Simulation summary

HfNbSnC (space group P-3m1)
functional: r²SCAN+SOC
density of states within about 0.2 eV of the Fermi level: 0.341 states/eV per atom

PtTiCuAl (space group P4_2/mmc)
functional: PBEsol
remark: without LO-TO splitting
highest zone-center phonon frequency: 366 cm-1

AlInN2 (space group P-4m2)
functional: PBEsol
bulk modulus: 166 GPa

BaPt2As2 (space group I4/mmm)
functional: r2SCAN
remark: doubtful
Drude plasma energy (along c): 3.753 eV

TiPdRhGa (space group I-4m2)
functional: r2SCAN
density of states within about 0.2 eV of the Fermi level: 0.362 states/eV per atom
mean Fermi velocity: 2.533 10⁵ m/s
Drude plasma energy (mean over directions): 2.018 eV
Drude plasma energy (in the basal plane): 1.560 eV
Drude plasma energy (along c): 2.712 eV
resistivity times mean free path, ρλ (mean over directions): 43.31 10⁻¹⁶ Ω m²

aluminum nitride (AlN) (space group P4_2/mnm), ε_biax = -1% in the (110) plane
functional: WC
theoretical smallest direct gap: 3.952 eV
measured: AlN (F-43m): smallest direct gap 5.93 eV (film, spectroscopic ellipsometry)

Ba2SrCa (space group Cmm2)
functional: PET-MAD-S 1.6 (machine-learned potential)
shear modulus (Hill average): 6.48 GPa
Young's modulus (Hill average): 16.45 GPa
Poisson's ratio (Hill average): 0.270
longitudinal speed of sound in a polycrystal: 2.608 km/s
transverse speed of sound in a polycrystal: 1.465 km/s
elastic Debye temperature: 127.4 K

Ta2TiVN4 (space group P4mm)
functional: MACE-MPA-0 (machine-learned potential)
shear modulus (Hill average): 105.7 GPa
Young's modulus (Hill average): 283.5 GPa
elastic constant C11: 488.1 GPa
elastic constant C12: 298.7 GPa
elastic constant C13: 218.3 GPa
elastic constant C33: 328.1 GPa

CdB2GeO6 (space group R-3)
functional: RPA@r²SCAN
formation energy: -2.17 eV/atom

Ba2GeI6 (space group R-3m)
functional: r²SCAN+D3(BJ)
density: 4.415 g/cm³
mean distance to the nearest neighbour: 3.320 Å
lattice constant a: 4.779 Å
mean distance from the Ba site to its 6 nearest neighbours: 3.406 Å

ScZn2SbO6 (space group R3)
functional: PBEsol
volume: 11.1 Å³/atom

MgZn5S2Se4 (space group Cm)
functional: r2SCAN
formation energy: -1.00 eV/atom